Simulation summary

tetragonal Cu1 Eu1 F1 S1 in P4/nmm, uniaxial strain ε = +2% along [001] by PET-OMat-S (machine-learned potential) → atomic volume 17 A^3/atom [measured: unstrained Cu1 Eu1 F1 S1 (P4/nmm): volume = 16.85 Å³/atom (diffraction)]
monoclinic C$_{13}$H$_{11}$Br$_2$N$_2$Sb in Cm, +1.6% isotropic strain within the (001) plane by HSE06 (remark: doubtful: this method may have relaxed the cell to another structure than the given one) → hole effective mass m$_h$* harmonically averaged over directions 8.975 m0
In6MoO12 in R-3 by mBJ (remark: doubtful) → effective mass of electrons 4.06 m0
hexagonal C1 Na4 Se1 Sr1 in P$\bar{6}$m2 by r2SCAN+rVV10 → average DOS within approximately ±0.2 eV of the Fermi level 0.190 states/eV per atom
rhombohedral Al1 In3 N5 Sc1 in R3m by r2SCAN → lattice constant a 3.427 Å, lattice parameter c 42.25 Å, mass density 5.638 g/cm3, mean nearest-neighbor separation 2.064 Å
orthorhombic S5 V2 in Pmmn by vdW-DF-cx → computed smallest direct gap 0.532 eV
monoclinic Cd1 Se1 Te4 Zn4 in Cm by SevenNet-l3i5 (machine-learned potential) → formation energy from the elements -0.5 eV atom⁻¹
monoclinic C$_{10}$H$_{22}$Cl$_4$Se$_2$Sn in C2/c by HSE06+D3 → computed smallest direct gap 4.008 eV
monoclinic ordered Mg$_{0.5}$Hg$_{0.5}$Se in C2/m by LAK → average DOS within approximately ±0.2 eV of the Fermi level 0.233 states/eV per atom
tetragonal Al1 Br4 Cu1 in I$\bar{4}$, with the lattice vectors of CuGaBr$_4$ by PET-MAD-S 1.6 (machine-learned potential) → compression modulus 11 GPa
Rb2K2ZnP2 in R-3m, +3.6% uniaxial strain along [1-100] by HSE06 → computed smallest direct gap 1.558 eV, total energy per atom referenced to zero strain 3.143 meV per atom, stress along the uniaxial loading direction (positive for tension) 0.741 GPa
orthorhombic Cl1 F3 Pd1 Rb2 in Amm2, with the lattice vectors of K$_2$PdF$_3$Cl by HSE06 → computed smallest direct gap 3.470 eV
tetragonal Co1 Ni4 Ru3 in P4/mmm by PBEsol → atomic volume 12 A^3/atom
monoclinic Al1 Ge1 Li1 O6 Si1 in P2 by PBEsol → hole effective mass m$_h$* harmonically averaged over directions 2.466 m0
orthorhombic Ag2 Cu1 In1 S4 in Fmm2 by PBEsol+DMFT → largest lasting magnetic moment of any d shell in the paramagnetic regime 0.026 μ_B, largest instantaneous d-shell magnetic moment 0.451 μ_B, quasiparticle mass enhancement factor m*/m$_b$ 1.006
rhombohedral Cd2 S3 Se2 Zn3 in R3m by PBEsol → atomic volume 23 A^3/atom
trigonal Ca1 F6 Mn1 Zn1 in P312 by MACE-MPA-0 (machine-learned potential) (remark: without LO-TO splitting) → ω$_{max}$(Γ) 419 cm^-1
orthorhombic Al12 Ta3 W1 in Immm, +3% isotropic strain within the (001) plane by PBEsol → average DOS within approximately ±0.4 eV of the Fermi level 0.315 states/eV per atom, total energy per atom referenced to zero strain 28.32 meV per atom, mean biaxial stress (tension positive) 9.217 GPa
ZrMnO4 in P21/c, at 1.5 GPa by PBEsol → computed electronic band gap 0.8 eV
Rb2MnBr4 in Fmmm by PBEsol+DMFT → largest lasting magnetic moment of any d shell in the paramagnetic regime 4.853 μ_B, largest instantaneous d-shell magnetic moment 4.868 μ_B
C3H12AlN in R3m, at 1 GPa by HSE06+D3 → atomic volume 9 A^3/atom
A15 Nb$_3$Au, uniaxial strain ε = -0.75% along [001] by PET-OMat-S (machine-learned potential) → atomic volume 18 A^3/atom [measured: unstrained Nb3Au (Pm-3n): volume = 17.66 Å³/atom (diffraction)]
rhombohedral Al3 As5 In4 N2 in R3m by r2SCAN → atomic volume 22 A^3/atom
Al3P2As in C2/m, C2/m order by PET-MAD-S 1.6 (machine-learned potential) → compression modulus 97 GPa
tetragonal O2 W1 in I4$_1$/amd by rMS-RPBEl → average DOS within approximately ±0.2 eV of the Fermi level 0.284 states/eV per atom, total energy with respect to the rutile-type structure 117.1 meV per atom
tetragonal Ag2 Mg3 Pt1 in P4/mmm by r2SCAN → atomic volume 17 A^3/atom
cubic Fe4 Pd1 Pt1 in F$\bar{4}$3m by PBEsol → magnetic moment 1.6 Bohr magnetons per atom
orthorhombic O8 Ti3 V1 in Immm, +1.5% isotropic strain within the (100) plane by MS-PBEl → magnetic moment 0.1 Bohr magnetons per atom
orthorhombic Al5 Rh6 Ta1 in Cmmm by PBEsol → mass density 9.423 g/cm3, mean nearest-neighbor separation 2.592 Å, lattice constant a 4.274 Å, lattice constant b 12.78 Å, lattice parameter c 6.021 Å, mean distance between the rhodium site and the 14 closest atoms 2.784 Å
SrNiGa2 in Cmcm by PBEsol → average DOS within approximately ±0.2 eV of the Fermi level 0.602 states/eV per atom
tetragonal As1 Ba2 H1 in P4/nmm by r2SCAN → formation energy from the elements -1.1 eV atom⁻¹
B4NP2Sb in Pmm2 by r2SCAN → formation energy from the elements 0.1 eV atom⁻¹